First-principles data

* Ge₂Bi₂Te₅ (Cm, #8): PET-OMat-S (machine-learned potential) (remark: without LO-TO splitting) ω_max(Γ) 167 cm-1
* Al3SbAs2 (Imm2): GGA-PBEsol (remark: without LO-TO splitting) ω_max(Γ) 350 cm-1
* lutetium tantalate (LuTaO₄) (I4̄m2, #119): GGA-PBEsol (remark: without LO-TO splitting) ω_max(Γ) 703 cm-1
* aluminum nitride (AlN) (P6₃/mmc, #194), starting from the NiAs-type structure: GGA-PBE (remark: without LO-TO splitting) ω_max(Γ) 777 cm-1; vs lab value: AlN (F-43m): highest zone-centre phonon = 646 cm⁻¹ (film, infrared spectroscopic ellipsometry)
* In₂AsSb (P4̄m2, #115): GGA-PBEsol (remark: without LO-TO splitting) ω_max(Γ) 197 cm-1
* AuCu2 (P-3m1), -2% uniaxial strain along [0001]: PET-OMAD-S (machine-learned potential) (remark: without LO-TO splitting) ω_max(Γ) 248 cm-1
* HgPbSTe (R3m): GGA-PBEsol (remark: without LO-TO splitting) ω_max(Γ) 171 cm-1
* cubic YSn₃, -3.6% [111] uniaxial strain: CHGNet 0.3.0 (machine-learned potential) (remark: without LO-TO splitting) ω_max(Γ) 63 cm-1
* SbNbO₄ (Cmmm, #65), at a pressure of 8 GPa: r²SCAN (remark: without LO-TO splitting) ω_max(Γ) 679 cm-1
* Rb2Ni3S4 (Fmmm), -1.5% uniaxial strain along [010]: GGA-PBEsol (remark: without LO-TO splitting) ω_max(Γ) 383 cm-1
* YRh2Si2 (I4/mmm): MACE-MPA-0 (machine-learned potential) (remark: without LO-TO splitting) ω_max(Γ) 416 cm-1
* TaMoN₂ (P6̄m2, #187): PET-OMat-S (machine-learned potential) (remark: without LO-TO splitting) ω_max(Γ) 541 cm-1
* InAlPSb (R3m, #160), (0001) plane strained biaxially by +2%, remaining dimensions unchanged: SevenNet-l3i5 (machine-learned potential) (remark: without LO-TO splitting) ω_max(Γ) 401 cm-1
* Co4N (Pm-3m): GGA-PBEsol (remark: without LO-TO splitting) ω_max(Γ) 648 cm-1
* Cr2Ti2C3Si (P3m1): SevenNet-0 (machine-learned potential) (remark: without LO-TO splitting) ω_max(Γ) 685 cm-1
* B2 AlNi (Pm-3m), +4.5% biaxial strain in the (111) plane: r²SCAN (remark: without LO-TO splitting) ω_max(Γ) 328 cm-1
* YSc₃Al₂N₆ (Pmm2, #25): PET-MAD-S 1.6+D3(BJ) (machine-learned potential) (remark: without LO-TO splitting) ω_max(Γ) 762 cm-1
* TiGeO4 (P-421m), on the lattice of HfGeO4: GGA-PBEsol (remark: without LO-TO splitting) ω_max(Γ) 698 cm-1
* hafnium trisulfide (HfS₃) (P2₁/m, #11): PBE+D3(BJ) (remark: without LO-TO splitting) ω_max(Γ) 506 cm-1; vs lab value: highest zone-centre phonon = 525 cm⁻¹ (ZrSe3 type, Bu mode, S-S pair stretch, infrared transmission)
* ZrSi₂N₄ (R3m, #160): GGA-PBEsol (remark: without LO-TO splitting) ω_max(Γ) 917 cm-1
* Ti₇C₃N₄ (I4mm, #107): PET-OMat-S (machine-learned potential) (remark: without LO-TO splitting) ω_max(Γ) 620 cm-1
* SnSiO₄ (Cmmm, #65), at a pressure of 4 GPa: MACE-MPA-0+D3(BJ) (machine-learned potential) (remark: without LO-TO splitting) ω_max(Γ) 858 cm-1
* R8 Si (R-3), +0.5% biaxial strain in the (0001) plane: SevenNet-0 (machine-learned potential) (remark: without LO-TO splitting) ω_max(Γ) 331 cm-1; vs lab value: unstrained Si (Fd-3m): highest zone-centre phonon = 520.9 cm⁻¹ (Raman)
* ScCu2InO4 (C2/m), +3% uniaxial strain along [001], other dimensions held: GGA-PBEsol (remark: without LO-TO splitting) ω_max(Γ) 656 cm-1